crystal; space group; system; functional; theoretical band gap E_g [eV]; experiment
Mo3CrS4Se4; P3m1, trigonal; +0.8% [11-20] uniaxial strain; r2SCAN+rVV10; 0.0; -
NbMoSe3Te; P3m1, trigonal; -; vdW-DF-cx; 0.0; -
FePtNi3; I4mm; +2% biaxial strain in the (001) plane, other dimensions held; PBE; 0.0; -
SrLaGaO4; I4mm, tetragonal; -1.5% (100) biaxial strain, out-of-plane dimension fixed; PBE; 3.3; -
ZrNiSi2; Pmm2, orthorhombic; -; PBEsol; 0.0; -
WTe2; -; two-dimensional crystal, +2% in-plane biaxial strain; PBE; 0.0; -
Bi2Te2Se; -; two-dimensional crystal; PBE0@PBE; 1.9; -
CdSnO3; R32; -; PBE0@PBE; 2.8; CdSnO3 (Pnma): band gap = 3.0 eV (powder)
CaZn2O3; R3; at 5 GPa; HSE06@PBE; 3.3; -
TiSnAs2S2; Imm2, orthorhombic; -; PBE; 0.0; -
α-quartz GeO2; P3121; +1.5% uniaxial strain along [11-20]; GW (G0W0@PBE); 5.7; unstrained GeO2 (hexagonal, quartz type, P3121): band gap = 6.6 eV
AuCu2Ti; F-43m, cubic; -; r2SCAN+rVV10; 0.0; -
GaYN2; R3m, rhombohedral; -; MS2; 1.2; -
h-BN; P63/mmc, hexagonal; sheared by +2.25% between the [1-100] and [11-20] axes; GFN1-xTB (tight binding); 3.3; unstrained BN (hexagonal, P63/mmc): band gap = 6.4 eV (approximate)
Al2AsSb; Cm, monoclinic; Cm-ordered, unlike-pair fraction 50%; PBEsol; 0.4; -
HfWN2; P-3m1; -0.5% biaxial strain in the (10-10) plane; PBEsol; 0.0; -